First-principles data

crystal, space group, system, functional, remark, result, experiment
CaCrAl9, #194, -, PBE, -, maximum local spin moment 1.600 Bohr magnetons, -
TiF3 (titanium trifluoride), -, 2D sheet, HSE06, -, maximum local spin moment 0.931 Bohr magnetons, -
KLaCrO3, #5, +2.4% (001) biaxial strain, BLYP, -, maximum local spin moment 2.543 Bohr magnetons, -
MnO2 (manganese dioxide), #102, "(001) in-plane biaxial strain of +3%, no out-of-plane cell relaxation", PBE, -, maximum local spin moment 2.292 Bohr magnetons; total energy per atom referenced to zero strain 23.20 meV/atom; ⟨σ∥⟩ (tension positive) 12.10 GPa, "unstrained MnO2 (rutile, P42/mnm): ordered moment = 2.34 μB (for Mn, neutron scattering)"
KMn4SbO7, #36, -, PBE+U, -, maximum local spin moment 4.550 Bohr magnetons, -
Cr3BTeO9, P63, -, r2SCAN, -, maximum local spin moment 2.910 Bohr magnetons, -
NiBi2PbO6, #146, -, r2SCAN, -, maximum local spin moment 1.626 Bohr magnetons, -
EuCuP, #194, -, PBEsol, -, maximum local spin moment 6.693 Bohr magnetons, -
CdMnCl4, -, "2D sheet, in-plane εxx = εyy = +1.2%", HSE06, -, maximum local spin moment 4.562 Bohr magnetons, -
KCoO2, #122, -, LDA, -, maximum local spin moment 2.320 Bohr magnetons, -
Cs2TlMnF6, #166, -, PBE+U, -, maximum local spin moment 4.600 Bohr magnetons, -
CdMnTe2, #123, -, PBE+SOC, not the ground state, maximum local spin moment 4.336 Bohr magnetons, -
thortveitite-type manganese pyrophosphate, -, -0.5% (100) biaxial strain, AM05, -, maximum local spin moment 4.587 Bohr magnetons; total energy per atom referenced to zero strain 0.355 meV/atom; ⟨σ∥⟩ (tension positive) -0.999 GPa, -
Sr2VAlO5, #46, -, r2SCAN, -, maximum local spin moment 1.770 Bohr magnetons, -
TiCoGe, P-62m, -, RPBE, -, maximum local spin moment 0.226 Bohr magnetons, -
layered Li2MnO3, C2/m, -1.6% uniaxial strain along [010], LDA, -, maximum local spin moment 2.511 Bohr magnetons; total energy per atom referenced to zero strain 1.894 meV/atom; applied uniaxial stress (σ > 0 for tension) -4.462 GPa, "Li2MnO3 (C2/m): ordered moment = 2.29 μB (for Mn, roughly, at 10 K, by neutron diffraction, on a single crystal)"